At the PET-OMat-S (machine-learned potential) level, TaNbP2 (space group P-6m2) shows an elastic constant C44 of 183.6 GPa, a Poisson's ratio (Hill average) of 0.239, a longitudinal speed of sound in a polycrystal of 6.357 km/s, a transverse speed of sound in a polycrystal of 3.721 km/s and an elastic Debye temperature of 486.8 K.
At the PET-OMat-S (machine-learned potential) level, NbNi9Ga2 (space group P4/mmm) (-1% biaxial strain in the (001) plane) shows an energy relative to the unstrained cell of 1.918 meV/atom and a mean in-plane stress, positive in tension of -2.663 GPa.
At the PBEsol level, monoclinic Hf2TiNbO8 (space group Cm) shows a density of 6.399 g/cm³, a mean distance to the nearest neighbour of 1.935 Å, a lattice constant a of 12.78 Å, a lattice constant b of 3.895 Å, a lattice constant c of 6.821 Å and a β of the conventional cell of 106.9 °.
Experimentally, ZnS (sphalerite, F-43m) at ambient pressure has a band gap of 3.6 eV. According to GW (G0W0 from PBE), zinc-blende ZnS (pressure: 6 GPa) has a calculated band gap of 3.45 eV.
According to PET-OMAD-S (machine-learned potential), ZrTi2N3 (space group P-3m1) (-0.75% uniaxial strain along [0001]) has a volume of 10.1 Å³/atom.
According to PBE, orthorhombic CaMgOS (space group Pmmm) has a mean electron mass of 0.24 m_e.
At the PBEsol level, orthorhombic Cu3TaAs2I2 (space group Cmm2) (-0.75% biaxial strain parallel to (010)) (remark: doubtful) shows a mean electron mass of 0.94 m_e.
According to LDA, Ga4C (space group P-43m) has a volume of 15.5 Å³/atom.
According to PBE+D3(BJ), WMoSe4 (space group P-6m2) (+2.4% biaxial strain in the (0001) plane) has a volume of 20.6 Å³/atom.
At the PET-OMat-S (machine-learned potential) level, Pd2Co3 (space group R-3m) (-0.8% biaxial strain in the (001) plane) shows a volume of 12.7 Å³/atom.
At the PBE level, rhombohedral GaAl2B2N5 (space group R3m) shows a volume of 9.0 Å³/atom.
As measured, GaS (3-layer polytype, R3m) has a band gap of 2.53 eV (nanostructure, optical). According to r²SCAN+D4, rhombohedral gallium monosulfide (GaS) (space group R3m) has a calculated band gap of 1.81 eV.
At the PBE level, HgCd3S2Se2 (space group P3m1) (+3% biaxial strain in the (0001) plane) shows a volume of 29.0 Å³/atom.
According to PBE, a nanosheet of HfZrN2Cl2 (remark: doubtful) has an ionization energy of 6.75 eV.
At the PBE level, rhombohedral Mn4Te3Se (space group R-3m) (uniaxial [0001] strain of +0.75%) shows a net moment of 0.00 μB/atom.
At the PBEsol level, hexagonal LiTlIn2C2 (space group P-6m2) shows a volume of 17.6 Å³/atom.
In experiments on FeZn13 (C2/m), the volume is 14.66 Å³/atom (293 K, diffraction). According to PBEsol, FeZn13 (space group C2/m) has a volume of 13.7 Å³/atom.
At the PBEsol level, cubic CdZn3Se4 (space group P-43m) (biaxially strained by +1.6% in the (001) plane, cell otherwise fixed) shows a hole mass (harmonic mean over directions) of 0.186 m_e, an energy relative to the unstrained cell of 4.326 meV/atom and a mean in-plane stress, positive in tension of 1.968 GPa.
At the PBEsol level, NaTl-type LiIn shows a density of states within about 0.2 eV of the Fermi level of 0.225 states/eV per atom and a mean Fermi velocity of 5.818 10⁵ m/s.
Experiment gives Nb (Im-3m) a volume of 17.98 Å³/atom (diffraction). At the LDA level, hcp columbium (space group P63/mmc) shows a volume of 17.5 Å³/atom.
At the r²SCAN+rVV10 level, trigonal In4GeTe7 (space group P-3m1) shows an energy of formation of -0.31 eV/atom.
At the LAK level, monoclinic Mg3ZnS4 (space group C2/m) (+2.4% biaxial strain parallel to (010)) shows a hole mass (harmonic mean over directions) of 0.723 m_e.
According to PBEsol, orthorhombic HfTa2Ge6 (space group C222) (-1% biaxial strain parallel to (100)) has a density of states within about 0.2 eV of the Fermi level of 0.243 states/eV per atom, an energy relative to the unstrained cell of 4.335 meV/atom and a mean in-plane stress, positive in tension of -4.201 GPa.
According to HSE06@PBE, a nanosheet of NbWReS6 (+1% in-plane uniaxial strain perpendicular to the shortest lattice vector) has an ionization energy of 5.96 eV.
According to MACE-MPA-0 (machine-learned potential), tetragonal MgY2GeO6 (space group P4/mmm) has an energy of formation of -2.72 eV/atom.
At the HSE06 level, orthorhombic BaPbTi2O6 (space group Amm2) shows a calculated smallest direct gap of 4.106 eV.
At the LDA level, monoclinic YSc2AlN4 (space group C2) (-1.5% biaxial strain parallel to (100)) (remark: doubtful: the gap is so narrow that the bands may be crossed or inverted) shows a calculated band gap of 0.11 eV.
According to r2SCAN, orthorhombic InAl2P3 (space group Pmm2) (uniaxial strain ∥ [010]: +3%, transverse dimensions constant) has a calculated band gap of 1.70 eV.
At the HSE06 level, monoclinic TaNbN2 (space group Cm) shows a calculated smallest direct gap of 1.286 eV.
According to PBE, monoclinic AlB5P6 (space group Cm) (uniaxial [100] strain of +0.8%) has a hole mass (harmonic mean over directions) of 0.306 m_e, an energy relative to the unstrained cell of 0.709 meV/atom and a uniaxial stress, positive in tension of 2.237 GPa.
According to PBEsol, monoclinic Na2CoGaO4 (space group C2/m) (uniaxial [010] strain of +2.4%) has a lattice constant a of 10.54 Å, a lattice constant b of 3.010 Å, a lattice constant c of 5.052 Å, a density of 5.000 g/cm³, a mean distance to the nearest neighbour of 2.046 Å and a shortest distance from Ga to its first shell of neighbours of 1.989 Å.
According to PBE, orthorhombic Tl2Ga2SeTe3 (space group Cmcm) has a hole mass (harmonic mean over directions) of 0.537 m_e and an energy relative to the Fmm2 order of -1.228 meV/atom.